CrSBr [Pmmn], atomically thin sheet, 1-layer slab | DFT (LDA) | theoretical energy gap 0.28 eV; vs experimental value: CrSBr (Pmmn): optical gap 1.32 eV (film, 7 layers, 4 K, micro-photoluminescence)
B3P2Sb [P3m1], (11-20) surface plane, 8.5 Å thin film | DFT (LDA) | theoretical energy gap 0.15 eV
WSeTe [R3m], atomically thin sheet, 1-layer slab | B3LYP | theoretical energy gap 2.37 eV
zinc-blende BP [F-43m] | HSE06@PBE | theoretical energy gap 1.99 eV; vs experimental value: band gap 2.0 eV (300 K)
KAlTe2 [I4/mcm] | DFT-r2SCAN | theoretical energy gap 2.16 eV
CrVCl6 [R3], atomically thin sheet, 2 ML | rev-vdW-DF2 | theoretical energy gap 0.00 eV
InB2Al3P6 [Cm] | DFT-PBE | theoretical energy gap 0.46 eV
MoSSe [Pm], atomically thin sheet, 1-layer slab | HSE06@PBE | theoretical energy gap 2.17 eV; vs experimental value: MoSSe (P3m1): band gap 1.96 eV (film, 1 layer, 13 K, scanning tunnelling spectroscopy)
HfPtGe2 [Pmn21], (100) surface, 5.7 Å film | r2SCAN+SOC | theoretical energy gap 0.00 eV
PtHfS4 [P2/m], atomically thin sheet, 1-layer slab | HSE06@PBE | theoretical energy gap 1.54 eV
AlB3P4, atomically thin sheet | DFT-r2SCAN | theoretical energy gap 1.68 eV
baddeleyite TiO2, (001) surface plane, 5.0 Å thin film | DFT-r2SCAN | theoretical energy gap 3.18 eV; vs experimental value: bulk TiO2 (anatase, I41/amd): band gap 3.2 eV